DFT results

crystal  symmetry  system  expt.  method  remark  volume [Å³ per atom]
Ca7In3O2  #65  -  -  r²SCAN  -  23.7
Ag8Cu  #12  -  -  PBEsol  -  16.1
Ca2YSe3  #164  -  -  r²SCAN  -  25.1
Sc3CoAu2  P4/mmm  -  -  PBEsol  -  17.5
Al3B4N7  #160  +0.5% [11-20] uniaxial strain  -  r²SCAN  -  7.9
hcp lithium  #194  -  volume = 21.34 Å³/atom (78 K, diffraction)  r²SCAN  -  20.9
Pt6Mn5Al  #12  -  -  MACE-MPA-0 (machine-learned potential)  not the ground state  15.1
MnCo2Ni  #123  -  -  PBEsol  -  10.3
Ti3NbC2N2  R-3m  at 6 GPa  -  PBEsol  -  9.7
La2Mo2C3  #12  -  -  optB88-vdW  -  16.7
Ge2HgS2Te  #164  under 1.5 GPa  -  TM  -  21.1
SrMg4O5  #12  biaxially strained by +3% in the (001) plane  -  rigid-ion Morse (force field)  -  11.5
VPd3  Fmmm  +1% biaxial strain in the (001) plane  unstrained VPd3 (I4/mmm): volume = 14.34 Å³/atom (diffraction)  PET-OMat-S (machine-learned potential)  -  14.7
Ba2HfTaO6  #123  -  -  PBEsol  -  13.9
Bi3InSe6  R3m  -  -  GFN1-xTB (tight binding)  -  25.7
InBi3STe5  Cm  -  -  rVV10  -  34.9
TiMoAl6  #67  under 8 GPa  -  PET-OMAD-S (machine-learned potential)  -  14.2
KInP2S7  #5  under 2 GPa  KInP2S7 (C2) at ambient pressure: volume = 24.74 Å³/atom (diffraction)  r²SCAN  -  23.6
CaTiIrAl  P4/nmm  -  -  r²SCAN  -  17.3
Ba4Zn6TlSiSn8  I-42m  -  -  PBEsol  -  25.7
Fe7Ni3  #12  +1% [001] uniaxial strain  -  MACE-MPA-0 (machine-learned potential)  -  11.6
Zr3Hf2TiGe2P  Ama2  -  -  PBEsol  -  18.2
BeO  P42/mnm  +1% biaxial strain in the (100) plane  unstrained BeO (P42/mnm): volume = 6.97 Å³/atom (diffraction)  SCAN  -  7.2
Pb3SnTe4  C2/m  +0.5% biaxial strain in the (001) plane  -  GFN1-xTB (tight binding)  -  28.9
CAl4Cl6O  #160  under 2 GPa  -  PET-MAD-S 1.6+D3(BJ) (machine-learned potential)  -  23.3
AlGa  R-3m  -  -  MACE-MPA-0 (machine-learned potential)  -  17.3
ZnGa2GeO6  #187  -  -  LDA  -  10.5
Ga2Al3BAs6  #8  biaxially strained by +1.2% in the (010) plane  -  r²SCAN  -  21.6
In3AlNAs3  P3m1  -  -  TM  -  23.3
A15 Mo3Ge  #223  -  -  PBEsol  -  14.8
BiInO3  Pnma  -  volume = 13.99 Å³/atom (diffraction)  PBEsol+D3  -  13.8
In7Te  #225  -  -  MACE-MPA-0 (machine-learned potential)  -  28.4